First-principles data

| crystal | symmetry | functional | volume [Å³/atom] | measured |
|---|---|---|---|---|
| Na1 O3 Ta1 | Cmcm | r2SCAN+rVV10 | 12 | Na1 O3 Ta1 (Pnma): volume = 11.74 Å³/atom (diffraction) |
| NiAl(BO3)(CO3) | R-3 | r²SCAN | 9 | - |
| Li1 N2 O2 Ti3 | C2/m | r²SCAN | 9 | - |
| Cu2 Gd1 Lu1 Se4 | P21/m | r2SCAN+rVV10 | 23 | - |
| Rb2BeMnO4 | C2 | GGA-PBE | 15 | - |
| Ca4 Cl16 Cs5 Rb3 | P4mm | r2SCAN+rVV10 | 34 | - |
| Gd1 Hf1 N2 | R-3m | GGA-PBE | 13 | - |
| C1 K1 N1 | P4mm | r²SCAN | 20 | - |